Calculated properties

AuAgCa4O6 (Cmcm), at 20 GPa | HSE06 | theoretical smallest direct gap 2.672 eV
ordered Sr0.8Ba0.2S (I4/mmm) | HSE06 | theoretical smallest direct gap 3.364 eV
C20H20S2 (P-1), at 1 GPa | r2SCAN+D3(BJ) | theoretical smallest direct gap 2.734 eV
ordered PbS0.4Se0.4Te0.2 (C2/m), -2.25% uniaxial strain along [010], other dimensions held | HSE06 | theoretical smallest direct gap 0.731 eV | energy difference ΔE with respect to the unstrained lattice 6.474 meV per atom | stress along the uniaxial loading direction (positive for tension) -3.235 GPa
perovskite potassium magnesium trifluoride (Pm-3m) | HSE06 | theoretical smallest direct gap 9.960 eV
zinc-blende cadmium selenide (F-43m), +2.25% uniaxial strain along [111] | DD-RSH-CAM | theoretical smallest direct gap 1.476 eV [observed: unstrained CdSe (sphalerite, F-43m): band gap = 1.7 eV (300 K, direct)]
GaCdSiN3 (Cc), on the lattice of ZnGaSiN3 | DD-r2SCANH | theoretical smallest direct gap 4.667 eV | median of the energy distribution of optical transitions 10.72 eV
AuRbCs4O2Se (P4/mmm) | HSE06 | theoretical smallest direct gap 2.337 eV
PbTa2O6 (P-31m) | r2SCAN0 | theoretical smallest direct gap 5.558 eV
C14H4S12 (P21), -2.4% uniaxial strain along [100] | GW (G₀W₀@r2SCAN) | theoretical smallest direct gap 2.948 eV
strontium chloride (SrCl2) (P-3m1) | evGW0@r2SCAN | theoretical smallest direct gap 8.409 eV [observed: SrCl2 (Fm-3m): band gap = 7.5 eV]
strontium metatantalate (SrTa2O6) (C2/m) | HSE06 | theoretical smallest direct gap 5.754 eV | hole effective mass mh* harmonically averaged over directions 1.240 mₑ [observed: SrTa2O6 (orthorhombic, Pnma): band gap = 4.4 eV]
ordered Hg0.5Zn0.5O (R-3m), -2.4% biaxial strain in the (10-10) plane | WC (remark: doubtful: a label or description may not fit the structure that was computed) | theoretical smallest direct gap 1.039 eV
CdSrO2 (P4/mmm) | PBEsol (remark: doubtful: the gap is so narrow that the bands may be crossed or inverted) | theoretical smallest direct gap 0.287 eV
fluorine (F) (P21/c) | GW (G₀W₀@HSE06) | theoretical smallest direct gap 11.26 eV
cadmium metasilicate (CdSiO3) (Pnma) | PBEsol | theoretical smallest direct gap 2.582 eV [observed: CdSiO3 (P21/c): band gap = 5.1 eV (powder, 10 K, synchrotron UV-VUV luminescence excitation edge)]
CaPAsO6 (P312), on the lattice of CaSbAsO6 | HSE06 | theoretical smallest direct gap 4.266 eV
BiScCaRaO6 (F-43m) | HSE06 | theoretical smallest direct gap 3.720 eV
C12H8AgN5S3 (C2) | HSE06+D3(BJ) (remark: doubtful) | theoretical smallest direct gap 0.955 eV
Sn2ScLiO6 (R3) | LDA | theoretical smallest direct gap 2.739 eV
AlCsAsH (P3m1), +2.4% biaxial strain in the (0001) plane, other dimensions held | evGW@r2SCAN | theoretical smallest direct gap 3.212 eV
C40 chromium disilicide, -0.75% biaxial strain in the (0001) plane | HSE06 | theoretical smallest direct gap 1.684 eV | energy difference ΔE with respect to the unstrained lattice 2.158 meV per atom | mean in-plane normal stress in the tension-positive convention -3.852 GPa [observed: unstrained CrSi2 (P6222): smallest direct gap = 0.67 eV (optical absorption)]
Zr2HfS2Se4 (P3m1), +0.75% biaxial strain in the (0001) plane | r2SCAN+rVV10 | theoretical smallest direct gap 1.291 eV
Mg2GaAl3O8 (R3m), -1.2% biaxial strain in the (10-10) plane | evGW0@r2SCAN | theoretical smallest direct gap 7.047 eV